Simulation summary

r2SCAN+rVV10 predicts that BaLa2O4 (space group I-42d) has a magnetic moment of 0.00 μB/atom.
r2SCAN predicts that niobium dioxide fluoride (NbO2F) (space group P3121) has a volume of 15.1 Å³/atom.
r2SCAN predicts that LiBeH3 (space group P-1) has an electronic permittivity by r2SCAN of 3.16.
r2SCAN gives MgCoNi2B2 (space group P6222) a calculated band gap of 0.00 eV.
r2SCAN+rVV10 predicts that LiLuTe2 (space group P-3m1) has a formation energy of -1.47 eV/atom.
PBE predicts that Nb3Mo2N6 (space group P-6m2) has a bulk modulus of 322 GPa.
PBE predicts that CoRh2Te4 (space group Fd-3m) has a formation energy of -0.28 eV/atom.
G0W0 from r2SCAN (with r2SCAN's spin-orbit coupling added) gives Cs2TlF5 (space group C2/m) a calculated least direct gap by G0W0 with spin-orbit coupling of 6.44 eV and a calculated excess of the least direct gap over the band gap by G0W0 with spin-orbit coupling of 0.04 eV.
HSE06 predicts that LuBi(BO3)2 (space group C2/m) has a calculated band gap of 4.88 eV.
r2SCAN, on the structure from HSEsol gives LuInN2 (space group R-3m) an electronic permittivity in r2SCAN of 7.78.
HSE06 gives ordered CsI0.25Br0.75 (space group Im-3m) a calculated band gap of 5.33 eV.
r2SCAN gives LaOsIrSi (space group Cmcm) a density of 11.84 g/cm³, an energy above competing phases of 77 meV/atom, a cohesive energy of 6.71 eV/atom and a states at Fermi level of 0.47 per eV per atom.
r2SCAN predicts that LiCoAl2 (space group Fm-3m) has a magnetic moment of 0.00 μB/atom.
r2SCAN gives hexagonal yttrium trihydroxide an electronic permittivity by r2SCAN of 3.15.
PET-OMat, harmonic (on a structure that the potential relaxed and DFT didn't) gives Ca2Ni3F12 (space group R-3) a lowest optical phonon at Γ (negative if imaginary) by a learned potential of 87 cm⁻¹, a highest phonon at Γ without the LO shift by a learned potential of 631 cm⁻¹, a lowest phonon among the waves that double the cell (negative if imaginary) by a learned potential of 47 cm⁻¹, a most imaginary phonon (negative, or 0 if there is none) by a learned potential of 0 cm⁻¹, a top of the phonon spectrum by a learned potential of 635 cm⁻¹ and a mean phonon frequency by a learned potential of 282 cm⁻¹.
PBE predicts that LiVCo2 (space group Fm-3m) has a magnetic moment of 0.00 μB/atom.
PBE predicts that LaCo2Ir3 (space group P6/mmm) has a formation energy of -0.29 eV/atom.
r2SCAN gives CuCdVO4 (space group Cmcm) a volume of 12.5 Å³/atom. When CuCdVO4 (Cmcm) is measured, the volume is 12.72 Å³/atom (diffraction).
r2SCAN gives Fe2SbO6 (space group P21) a formation energy of -1.52 eV/atom.
r2SCAN predicts that NbReO6 (space group P21/m) has a density of 5.35 g/cm³, an energy above competing phases of 0 meV/atom and a cohesive energy of 6.06 eV/atom.
r2SCAN+U predicts that Cs2CrI3Br (space group Pmn21) has a calculated band gap of 2.33 eV.
r2SCAN gives MoGaB (space group Cmcm) a density of 8.42 g/cm³, an energy above competing phases of 43 meV/atom, a cohesive energy of 5.20 eV/atom and a states at Fermi level of 0.23 per eV per atom.
r2SCAN+rVV10 gives SiH5SBr (space group Cm) a density of 1.93 g/cm³, an energy above competing phases of 77 meV/atom and a cohesive energy of 2.85 eV/atom.
r2SCAN predicts that W2MnB2 (space group Immm) has a formation energy of -0.38 eV/atom.
r2SCAN gives UAlSi (space group I-4m2) a volume of 20.6 Å³/atom.
r2SCAN predicts that K2LiBi (space group Cmcm) has a density of 3.26 g/cm³ and a cohesive energy of 1.95 eV/atom.
a learned potential, on a structure that the potential relaxed and DFT didn't predicts that Mn2SO5 (space group I41/amd) has a volume by a learned potential, on a structure that it relaxed and DFT didn't of 12.16 Å³ per atom, a formation energy by a learned potential, on a structure that it relaxed and DFT didn't of -1.888 eV per atom and an energy above rivals by a learned potential, on a structure that it relaxed and DFT didn't of 51 meV per atom.
r2SCAN predicts that KNaFeO(PO4) (space group Pbcm) has a calculated band gap of 2.70 eV.
r2SCANh predicts that BaSbO3 (space group Fm-3m) has a calculated band gap of 1.58 eV. As measured, BaSbO3 (Fm-3m) has a smallest direct gap of 2.54 eV (breathing-distorted cubic perovskite, powder, 300 K, diffuse reflectance spectroscopy).
r2SCAN gives Rb3PtH5 (space group P4/mbm) a density of 4.26 g/cm³, an energy above competing phases of 4 meV/atom and a cohesive energy of 2.60 eV/atom.
r2SCAN+rVV10 predicts that KCr2O4 (space group Pmmn) has a volume of 13.0 Å³/atom.
r2SCAN+rVV10 gives Li4Ba5Cd2S9 (space group R-3m) a magnetic moment of 0.00 μB/atom.